La₂Ru₃CoAl₄ (P-4m2, No. 115)
functional: PET-OMat-S (machine-learned potential)
atomic volume: 19.0 Å^3/atom

Ca₆Mg₂CN (P4/mmm, No. 123), at 0.5 GPa
functional: r²SCAN
a: 5.071 angstrom
unit-cell edge length c: 10.10 angstrom
D_calc: 2.015 g/cm3
average nearest-neighbor distance: 2.719 angstrom
minimum first-shell distance around Mg: 3.568 angstrom
maximum first-shell bond length around magnesium: 3.588 angstrom

Mo₄W₅ (P-3m1, No. 164)
functional: r²SCAN
C33: 482.2 GPa
C44: 156.4 GPa
ν (Hill average): 0.290
polycrystalline P-wave velocity: 5.692 km s⁻¹
S-wave velocity of the polycrystalline material: 3.096 km s⁻¹
Debye temperature from elastic wave velocities: 410.0 K

UFeS₃ (Cmcm, No. 63)
functional: HSE06
remark: doubtful: it relaxed to a cell whose proportions differ from the given one's by over 8%
formation energy: -1.53 eV/atom

LuAlTa₂O₈ (P2, No. 3)
functional: WC
theoretical bandgap: 3.61 eV

Ba4SnGe3O12 (P1)
functional: HSE06
theoretical minimum direct band gap: 4.754 eV

MoPtAgAl (F-43m)
functional: r²SCAN
D_calc: 11.23 g/cm3
average nearest-neighbor distance: 2.734 angstrom
a: 6.315 angstrom
average nearest-neighbor distance at the 8-coordinate Mo site: 2.734 angstrom

Hf2Ti2IrCu (P4/mmm), -2.4% biaxial strain in the (001) plane
functional: r²SCAN
atomic volume: 16.6 Å^3/atom

Ni5Co2Pt4 (Cm)
functional: MACE-MPA-0 (machine-learned potential)
remark: without LO-TO splitting
top zone-centre optical mode: 235 cm⁻¹

Re₂CrMn₃ (R-3m, No. 166)
functional: HSE12s
density of states within about 0.2 eV of the Fermi energy: 0.521 states/eV per atom

CsCrTeO₆ (P312, No. 149), at 5 GPa
functional: PBEsol
atomic volume: 15.2 Å^3/atom

Mn₂₃C₆ (Fm-3m, No. 225), at 3 GPa
functional: CHGNet 0.3.0 (machine-learned potential)
atomic volume: 9.6 Å^3/atom
lab value: Mn23C6 (Fm-3m) at ambient pressure: volume 10.25 Å³/atom (298 K, diffraction)

Fe₇Ni₃ (C2/m, No. 12), +1% uniaxial strain along [001]
functional: HISS
theoretical bandgap: 0.00 eV

Cs₃RbSe₂ (P-4m2, No. 115), on the lattice of Cs3RbS2
functional: HSE06
average nearest-neighbor distance: 3.489 angstrom
average nearest-neighbor distance at the 8-coordinate Se site: 3.499 angstrom

Ba₂ZnPBi (Cmc2₁, No. 36)
functional: PET-OMat-S (machine-learned potential)
minimum optical phonon frequency ω_min at the Γ point (imaginary modes negative): 35.63 cm⁻¹

Zr4P (Pm-3m)
functional: r²SCAN
density of states within about 0.2 eV of the Fermi energy: 1.084 states/eV per atom
isotropic shear modulus μ (Hill approximation): 54.43 GPa
isotropic Young's modulus in the Voigt–Reuss–Hill (VRH) scheme: 140.1 GPa
C11: 238.2 GPa
C12: 45.39 GPa
C44: 36.40 GPa

CrTe₂ (Pnnm, No. 58), -0.5% biaxial strain in the (001) plane
functional: HSE06
remark: not the ground state
maximum site-projected spin moment: 3.035 μB

K₂RuI₆ (Fm-3m, No. 225)
functional: LDA
remark: doubtful: the smearing may have much effect on the result
magnetic moment: 0.22 Bohr magnetons per atom

CrCu₄Rh₂Pd (P-4m2, No. 115)
functional: vdW-DF
density of states within about 0.2 eV of the Fermi energy: 0.747 states/eV per atom
spin polarisation of the electronic states near the Fermi level: 39.66 %
maximum site-projected spin moment: 2.099 μB

Chevrel-phase Mo₃S₄, +1.5% shear strain between [11-20] and [0001]
functional: non-SCC DFTB+LJ (tight binding)
remark: doubtful: it relaxed to a cell whose proportions differ from the given one's by over 8%
energy relative to the unstrained structure: 1.419 meV atom⁻¹
shearing stress: 1.391 GPa

InAl₅AsSb₅ (P3m1, No. 156)
functional: OFR2
electron band mass: 0.10 m0

Li4FeAs2 (Immm)
functional: vdW-DF2
density of states within about 0.2 eV of the Fermi energy: 0.534 states/eV per atom
spin polarisation of the electronic states near the Fermi level: -30.45 %
maximum site-projected spin moment: 2.726 μB

VCo₄Ga₃ (Cmcm, No. 63), at 5 GPa
functional: optPBE-vdW
density of states within about 0.4 eV of the Fermi energy: 0.742 states/eV per atom
spin polarisation of the electronic states near the Fermi level: 28.78 %
maximum site-projected spin moment: 0.515 μB

CdBH₅ (C2/c, No. 15)
functional: HSE06
theoretical bandgap: 3.57 eV

CsKSb₃ (Fmmm, No. 69)
functional: LDA
remark: doubtful: it includes the strain energy of another functional's geometry
formation energy: -0.32 eV/atom

ZnSc2GeN4 (I-42m)
functional: N12
remark: without LO-TO splitting
top zone-centre optical mode: 708 cm⁻¹

RbLiCuAs (P2₁/m, No. 11), +3% biaxial strain in the (001) plane
functional: SevenNet-l3i5 (machine-learned potential)
atomic volume: 27.0 Å^3/atom

As₈Te₃ (R-3m, No. 166)
functional: r²SCAN+D3(BJ)
atomic volume: 24.1 Å^3/atom

KTaO₃ (Cmmm, No. 65)
functional: HSE06
theoretical bandgap: 3.57 eV
lab value: KTaO3 (perovskite, Pm-3m): band gap 3.5 eV

CdTe (R-3m, No. 166)
functional: PBEsol+D3
electron band mass: 0.12 m0
lab value: CdTe (F-43m): electron mass 0.098 m_e

Ni4Cu5Al3 (P3m1)
functional: MACE-MPA-0 (machine-learned potential)
atomic volume: 11.9 Å^3/atom

SnSi₂O₆ (C222, No. 21), +1.2% biaxial strain in the (001) plane
functional: PBEsol
energy relative to the unstrained structure: 1.158 meV atom⁻¹
mean in-plane stress (negative in compression): 1.080 GPa